We ran r2SCAN on Li<sub>4</sub>O<sub>3</sub>H<sub>3</sub>Br (P2<sub>1</sub>/m, monoclinic) and found that its theoretical VBM–CBM gap is 5.2 eV.
When Sc3GaO6 (R-3) is calculated with HSE06, the theoretical VBM–CBM gap is 6.3 eV.
We ran G0W0 with spin-orbit coupling on h-InYO<sub>3</sub> and found that its theoretical VBM–CBM gap is 4.0 eV. Experiment gives InYO3 (P63cm) a band gap of 3.8 eV (powder, diffuse reflectance edge).
When rock-salt ScS (Fm-3m, cubic) is calculated with r2SCAN, the theoretical VBM–CBM gap is 0.0 eV. As measured, ScS (Fm-3m) has a band gap of 0 eV (a metal, no gap).